Computed values

cubic V7Ir (Im-3m, cubic) was studied in PET-OMAD-S (machine-learned potential), where its frequency of the lowest Γ-point optical mode (negative values denote imaginary frequencies) equals 175.4 cm⁻¹.

tetragonal NbGeO4 (I-4, tetragonal) (fixed VGeO4 cell) was studied in DFT-r2SCAN (remark: doubtful: two programs disagree under PBEsol), where its ⟨d⟩ from the Nb site to its 4 NNs equals 1.888 Å.

Within DFT-r2SCAN, tetragonal Ti2Cu3 (P4/nmm, tetragonal) is found to have an average volume per atom of 13.5 Å3/atom. In the lab, Ti2Cu3 (P4/nmm) shows a volume of 13.67 Å³/atom (diffraction).

Within SCAN, rhombohedral ScLuO3 (R-3c, rhombohedral) (fixed YLuO3 cell) is found to have a conduction-band effective mass of 0.66 m_0.

Within PET-OMat-S (machine-learned potential), tetragonal MnFe3Pt (I4mm, tetragonal) is found to have an average volume per atom of 12.9 Å3/atom.

monoclinic Co3RuAl2 (Cm, monoclinic) (fixed Co3NiAl2 cell) was studied in DFT-HSE06 (remark: doubtful: the cell isn't fully relaxed), where its theoretical band gap equals 0.00 eV.

Within PET-OMAD-S (machine-learned potential), tetragonal Ag4SeO5 (I4/m, tetragonal) (remark: without LO-TO splitting) is found to have a top zone-centre optical mode of 581 cm⁻¹.

Within DFT-r2SCAN, tetragonal Ir6CoSi7 (P4/mmm, tetragonal) is found to have a frequency of the lowest Γ-point optical mode (negative values denote imaginary frequencies) of -27.11 cm⁻¹.